At the r2SCAN+rVV10 level, CsHf3Te2 (P4/mmm) shows a heat of formation of -0.7 eV/atom.

According to DFT (r2SCAN), B2 ZrIr has an average volume per atom of 18 A^3/atom. In the lab, it shows a volume of 18.26 Å³/atom (diffraction).

According to PBEsol, HfO2: monoclinic HfO2 with 4 O added, structure 783c5f has an energy relative to the starting structure of -0.64 eV.

At the PBEsol level, GaAs: GaAs with 3 As added, in charge state −1, structure 72ad05 shows an energy relative to the starting structure of -0.04 eV.

According to r2SCAN+rVV10, B₄O₅S (P1, #1) has an average volume per atom of 12 A^3/atom.

According to DFT (r2SCAN), the (0001) surface of CsAc2Ag5Au (P-6m2) (another cut) has an E_surf of 0.4 J/m2.

According to r2SCAN+rVV10, intermetallic La₂In (P6₃/mmc, #194) (nonmagnetic calculation) has a heat of formation of -0.5 eV/atom.

At the hybrid DFT (HSE06) level, Ra₂HgP₂ (radium mercury phosphide) (Ibam, #72) shows a theoretical band-gap energy of 1.3 eV.

At the DFT (r2SCAN) level, ThRuGe₂ (thorium ruthenium germanide) (Cmcm, #63) shows an average volume per atom of 20 A^3/atom.

According to DFT (r2SCAN), Si: silicon with 1 As and 3 Si added, in charge state +2, structure 98cc52 has an energy relative to the starting structure of -0.77 eV.

According to DFT-PBE, YAgGe (yttrium silver germanide) (P6̄2m, #189) has an average volume per atom of 21 A^3/atom.

According to DFT-PBEsol, CaSiN₂ (P2₁2₁2₁, #19) has a magnetic moment per atom of 0.0 Bohr magnetons per atom.

At the DFT (r2SCAN) level, intermetallic Cs₂Pd₃Hg₄Tl (R3̄m, #166) shows a theoretical density of 8.94 g/cc, a ΔE vs. competing phases of -15 meV atom⁻¹, a cohesive energy (E_coh) of 2.05 eV/atom and a N(EF) of 0.32 per eV per atom.

At the DFT-PBEsol level, intermetallic LaZnSn (P6₃/mmc, #194) shows a theoretical density of 7.06 g/cc and a N(EF) of 0.84 per eV per atom.

According to RPBE, Cu/Ru(0001) at 220 °C and 100 Pa (remark: counted from water less hydrogen) has an energy of O* of 0.75 eV.

According to r2SCAN+rVV10, the (10-11) surface of HgAsO3 (P-31m) has an ionisation energy I at the semilocal level of 7.37 eV and an electron affinity at the semilocal level of 5.49 eV.

At the DFT (r2SCAN) level, intermetallic BaAg₂ (P6/mmm, #191) shows a theoretical density of 6.55 g/cc, a cohesive energy (E_coh) of 2.88 eV/atom and a N(EF) of 0.35 per eV per atom.

According to r2SCAN+rVV10, Heusler YPd₂Pb(331) surface has an E_surf of 1.4 J/m2.

According to PBE-D3(BJ), STF-type SiGeO4 at 365 K and 6 bar has an energy relative to quartz of 17.8 kJ/mol per T.

According to BEEF-vdW, TiFeSi (titanium iron silicide) (Ima2, #46) has a theoretical density of 5.62 g/cc and a N(EF) of 0.40 per eV per atom. As measured, TiFeSi (Ima2) has a density of 5.57 g/cm³ (ordered Fe2P-type superstructure, orthorhombic, directly measured density).

At the DFT (r2SCAN) level, C40 NbSi₂ shows a theoretical density of 5.67 g/cc, a cohesive energy (E_coh) of 5.79 eV/atom and a N(EF) of 0.34 per eV per atom. As measured, NbSi2 (P6222) has a density of 5.69 g/cm³ (hexagonal, from X-rays).

According to a fit to the RPA's screening (on r2SCAN's bands), CdBr (cadmium bromide) (I4/mmm, #139) has an inverse screening length μ of 1.21 Å⁻¹.

According to DFT (r2SCAN), intermetallic LuTa₇Rh₂(001) surface (P4/mmm, #123) (a different cut) has an E_surf of 1.9 J/m2.

At the DFT (r2SCAN) level, the (0001) surface of CsThAu4 (R3m) (another cut) shows an E_surf of 0.4 J/m2.

At the DFT (r2SCAN) level, Pd₈Zn₂P (palladium zinc phosphide) (P4/mmm, #123) shows a magnetic moment per atom of 0.0 Bohr magnetons per atom.

At the DFT (r2SCAN) level, the (210) surface of CsCl-type IrGa (Pm-3m) shows a vacuum work function of 4.7 eV.

At the r2SCAN+rVV10 with independent particles and HSE06's gap, at 589 nm level, GaAsO₄ (P4̄2₁m, #113) (gap: HSE06, wavelength: 589, thickness: 500) shows a sub-direct-gap refractive index n(589 nm) of 2.02 and a birefringence at 589 nm (if below the direct band gap) of 0.055.

According to DFT (r2SCAN), intermetallic NpBi₂ (Cmmm, #65) has a magnetic moment per atom of 0.0 Bohr magnetons per atom.

According to HSE06+D3, monoclinic SiAs has a theoretical band-gap energy of 1.2 eV. In the lab, SiAs (C2/m) shows a band gap of 1.45 eV (powder, diffuse reflectance).

At the DFT (r2SCAN) level, a neutral oxygen vacancy defect (Vac_O) in 1201-type TlSr₂CuO₅ (O-rich limit) shows a defect formation energy of -0.2 eV.

According to DFT (r2SCAN), Pd₃Bi₂S₂ (palladium bismuth sulfide) (I2₁3, #199) has a theoretical density of 9.02 g/cc, a ΔE vs. competing phases of -2 meV atom⁻¹, a cohesive energy (E_coh) of 3.64 eV/atom and a N(EF) of 0.22 per eV per atom.

According to DFT (r2SCAN), AlN: AlN with 1 C and 3 O added, and 1 Al and 2 N removed, in charge state −1, structure 77b967 has an energy relative to the starting structure of -3.07 eV.